Calculated properties

compound; symmetry; case; method; remark; result; experiment
rhombohedral Ni3(O2)4; No. 148; -; r²SCAN, with independent particles; -; "imaginary refractive index k of the film at 193 nm 0.67; n_film(193 nm) 1.48"; -
tetragonal Ba2As; No. 139; -; r²SCAN+rVV10; -; cell volume per atom 37.0 A^3/atom; volume = 38.07 Å³/atom (diffraction)
orthorhombic La2Te; No. 62; -; r²SCAN+rVV10; -; ΔHf -1.19 eV per atom; -
chalcopyrite ZnGeSb2; I-42d; -; r²SCAN+rVV10; -; largest eigenvalue of κ_lat (r2SCAN, phonon BTE, T = 300 K) 16.99 W/m-K; -
orthorhombic Er4Ni3Ir; No. 25; -; r²SCAN; 4f moments left out; net spin moment 0.00 μ_B/atom; -
triclinic Na3NiO3; No. 2; -; r²SCAN; -; cell volume per atom 13.4 A^3/atom; -
tetragonal Sc2MgZn3; No. 123; spin-orbit: if heavy; r²SCAN with the coupling to phonons; -; r2SCAN electronic specific heat coefficient γ, including any spin-orbit correction 9.48 mJ/(mol K²); -
monoclinic Mn5O8; No. 12; -; r²SCAN+rVV10; -; "mass per unit volume 5.05 g/cc; energy above the convex hull of competing phases -8 meV per atom; cohesive energy 5.21 eV per atom"; density = 4.85 g/cm³ (monoclinic, 293 K)
double perovskite La2MgGeO6; -; -; HSE; -; cell volume per atom 11.7 A^3/atom; -
tetragonal Sr2CuTeO6; No. 87; -; r²SCAN, with a whole hole; -; "O K-edge XANES first-peak cross section (full core hole) 0.246 Mb; O K-edge first-peak energy with a full core hole 529.6 eV; energy of the first inflection in the oxygen K-edge XANES in the full core-hole (FCH) approximation 529.1 eV; O K-edge XAS energy at maximum intensity, E_max (FCH) 536.8 eV"; -
monoclinic InAs2Se6(1 3 0); No. 15; -; r²SCAN+rVV10; -; workfunction 5.42 eV; -
In4Te3; Pnnm; -; HSE; -; "calculated smallest valence-to-conduction band separation at the same k-point 0.48 eV; calculated Eg^SOC 0.44 eV"; band gap = 0.46 eV, band gap = 0.48 eV
orthorhombic AgCdAlTe3; No. 21; -; r²SCANh; -; "calculated smallest valence-to-conduction band separation at the same k-point 1.73 eV; calculated Eg^SOC 1.53 eV; mass per unit volume 5.44 g/cc; energy above the convex hull of competing phases 16 meV per atom"; -
cassiterite (SnO2); -; -; r²SCAN; -; largest eigenvalue of κ_lat (r2SCAN, phonon BTE, T = 300 K) 59.88 W/m-K; -
Ca(N3)2; Fddd; -; r²SCANh; -; net spin moment 0.00 μ_B/atom; -
Ti7Sn3O20; Cmmm; -; r²SCAN; -; "electronic part of the relative permittivity (εel) 5.93; lowest optical phonon frequency at Γ -77 cm^-1; top of the phonon spectrum at Γ with the LO–TO correction applied 794 cm^-1"; -
Hg2Nb2O7; Fd-3m; gap: HSE06, wavelength: 589, thickness: 500; r²SCAN with independent particles and HSE06's gap, at 589 nm; -; "refractive index at 589 nm (for photon energies below the direct gap) 2.57; birefringence Δn at 589 nm for a photon energy below the direct gap 0.000"; -
orthorhombic TiW5; No. 65; -; r²SCAN; -; ΔHf -0.04 eV per atom; -
La3Al11; Immm; -; r²SCAN; -; ΔHf -0.41 eV per atom; formation enthalpy = -574 kJ/mol (give or take 0.021, by direct calorimetry)
pyrochlore Nd2Pt2O7; -; -; HSE; -; maximum directional lattice thermal conductivity κ_lat at room temperature (BTE with HSE06 force constants) 14.25 W/m-K; -
orthorhombic Ca2Ni2Zn; No. 71; -; r²SCAN; -; "mass per unit volume 4.63 g/cc; energy above the convex hull of competing phases -5 meV per atom; cohesive energy 3.18 eV per atom; DOS at EF 0.51 per eV per atom"; -
monoclinic RaW3O10; No. 14; -; r²SCANh; -; net spin moment 0.00 μ_B/atom; -
orthorhombic Sc4BSe3; No. 65; -; isotropic Eliashberg theory in r²SCAN; -; superconducting critical temperature Tc from the isotropic Eliashberg equations 0.0 K; -
tetragonal NdCoGe; No. 129; -; r²SCAN; -; cell volume per atom 20.1 A^3/atom; volume = 19.38 Å³/atom (diffraction)